Computed values

crystal	space group	case	method	computed E_gap [eV]	measured
Pt2MoSe6	C2/m	-	MGGAC	0.00	-
MgZrTe2	P63/mmc	at 2 GPa	r²SCANh	0.67	-
KCN5O2	Cc	-1.5% biaxial strain in the (001) plane	DD-RSH-CAM	6.63	-
ZnBeSi2As4	I-4	-	mBEEF	1.63	-
Al2CuRuCo	P4mm	+3.6% shear strain between [001] and [100]	HSE03	0.00	-
Bi2Ca2Sr2Se	I4/mmm	at 4 GPa	HSE06 hybrid DFT	1.10	-
C12H8O4S4	C2221	+1.2% biaxial strain in the (001) plane	HSE06+D3(BJ)	2.50	-
Ga4Hf2Er	I4/mmm	-	MS-B86bl	0.00	-
Pt6In8Si	R-3	-	DFT-LDA	0.00	-
AlW2Nb	I4/mmm	-	HSE12s	0.00	-
NiCo	P4/nmm	-	HSE06 hybrid DFT	0.00	-
bismuth manganite	C2/c	spins alternating (100) planes	r2SCAN meta-GGA	0.74	BiMnO3 (monoclinic distorted perovskite, C2/c): band gap = 0.9 eV (powder, soft X-ray emission and absorption)
BiIn3Cu4	C2/m	-	HSE12	0.00	-
ScLuC3N6	Cm	-	PBE0	3.91	-
CH3SiNO	Pnma	at 4 GPa	DD-r²SCANH	8.63	-
In4P2BiSb	Pm	Pm order with 50% unlike pairs	r2SCAN meta-GGA	0.00	-